First-principles data

| formula | space group | observed | functional | result |
|---|---|---|---|---|
| rhombohedral gallium monotelluride | R3m | GaTe (P63/mmc): smallest direct gap = 1.45 eV (film, optical transmission) | r²SCAN+D4 | calculated lowest direct band-gap energy E<sub>dir</sub> 1.112 eV |
| rhombohedral YSc<sub>2</sub>InN<sub>4</sub> | R-3m | - | PBEsol | average electron effective mass 0.38 m0 |